{"compound": "Ag2 Cu4 Ni1", "space_group": "R3m", "method": "EAM (force field)", "cell volume per atom [Å^3/atom]": 14}
{"compound": "C16H11ClO", "space_group": "P1", "system": "biaxial ε_∥ = +1%, (001) plane", "method": "r²SCAN+D3(BJ)", "cell volume per atom [Å^3/atom]": 10, "experiment": "unstrained C16H11ClO (P1): volume 10.22 Å³/atom (100 K, diffraction)"}
{"compound": "wolframite indium orthotantalate", "space_group": "P2/c", "system": "biaxial ε_∥ = -1%, (001) plane", "method": "PET-OMat-S (machine-learned potential)", "cell volume per atom [Å^3/atom]": 12, "experiment": "unstrained InTaO4 (P2/c): volume 11.98 Å³/atom (diffraction)"}
{"compound": "Fe1 Ge2 Hf1 Sc1", "space_group": "C2/m", "method": "HSE", "cell volume per atom [Å^3/atom]": 17}
{"compound": "As2 Mg2 Zn1", "space_group": "Ibam", "method": "PET-OMat-S (machine-learned potential)", "cell volume per atom [Å^3/atom]": 20}
{"compound": "Co2CrS4", "space_group": "I-42m", "method": "r²SCAN+rVV10", "remark": "doubtful", "cell volume per atom [Å^3/atom]": 19}
{"compound": "Al3 B2 N4 P1", "space_group": "I-4m2", "method": "r²SCAN", "cell volume per atom [Å^3/atom]": 10}
{"compound": "Ru3 V1", "space_group": "Pm-3m", "method": "PET-OMat-S (machine-learned potential)", "cell volume per atom [Å^3/atom]": 14}
{"compound": "Br8 C10", "space_group": "P21/c", "method": "r²SCAN+D3(BJ)-ATM", "cell volume per atom [Å^3/atom]": 22, "experiment": "Br8 C10 (Pbcn): volume 20.44 Å³/atom (100 K, diffraction)"}
{"compound": "In3Al2PSb4", "space_group": "C2", "system": "+1.5% biaxial strain in the (001) plane", "method": "HSE", "cell volume per atom [Å^3/atom]": 31}
{"compound": "Au3 Ca1 Ni2", "space_group": "P6/mmm", "method": "r²SCAN+rVV10", "cell volume per atom [Å^3/atom]": 18}
{"compound": "Fe2 Pd1 Pt1 Te8", "space_group": "C2/m", "method": "GGA-PBEsol", "cell volume per atom [Å^3/atom]": 23}
{"compound": "tetraiodogermane (GeI4)", "space_group": "I-42m", "system": "at p = 6 GPa", "method": "r²SCAN+D3(BJ)", "cell volume per atom [Å^3/atom]": 32, "experiment": "GeI4 (Pa-3) at ambient pressure: volume 42.02 Å³/atom (diffraction)"}
{"compound": "Co3 Ti3 V2", "space_group": "Immm", "method": "GGA-PBEsol", "cell volume per atom [Å^3/atom]": 13}
{"compound": "Al1 Cs1 Se2", "space_group": "C2/c", "method": "HSE", "cell volume per atom [Å^3/atom]": 36}
{"compound": "SrCaGe4O10", "space_group": "P1", "method": "r²SCAN", "cell volume per atom [Å^3/atom]": 12}